DFT results

At the SevenNet-0 (machine-learned potential) level, Pd5Hg (No. 156) (-0.5% biaxial strain in the (11-20) plane) shows a mean atomic volume of 16.4 Å3/atom.
According to AM05, CoZnTe2 (No. 164) (+1.5% uniaxial strain along [11-20]) has a mean atomic volume of 19.6 Å3/atom.
According to GFN1-xTB (tight binding), SnGeSi (No. 12) has a mean atomic volume of 25.7 Å3/atom.
At the DFT (r2SCAN) level, Ca2Cr2O5 (No. 55) (-1% biaxial strain in the (001) plane) (remark: not the ground state) shows a mean atomic volume of 11.5 Å3/atom.
At the DFT (PBEsol) level, Zn3S2Se (No. 156) (P3m1 order with 33% unlike pairs) shows a mean atomic volume of 20.3 Å3/atom.
According to PET-MAD-S 1.6 (machine-learned potential), InBNSb (P3m1) (+1.5% biaxial strain in the (11-20) plane) has a mean atomic volume of 17.8 Å3/atom.
According to PET-MAD-S 1.6 (machine-learned potential), La2PbHfO6 (R-3) has a mean atomic volume of 16.1 Å3/atom.
According to DFT (PBE), LiPdAl2 (Fm-3m) has a mean atomic volume of 14.2 Å3/atom. Experiment gives it a volume of 13.81 Å³/atom (diffraction).
At the PET-OMat-S (machine-learned potential) level, TiMoH (No. 38) (-1.6% biaxial strain in the (001) plane) shows a mean atomic volume of 11.5 Å3/atom.
According to PBE+D3(BJ), GeSiC2 (No. 187) (-1% uniaxial strain along [0001]) has a mean atomic volume of 14.3 Å3/atom.
At the rev-vdW-DF2 level, Zr2SeTe3 (No. 156) (-0.5% biaxial strain in the (0001) plane) shows a mean atomic volume of 28.9 Å3/atom.
According to MACE-MPA-0 (machine-learned potential), TiPbCSn (No. 156) (at 2 GPa) has a mean atomic volume of 20.8 Å3/atom.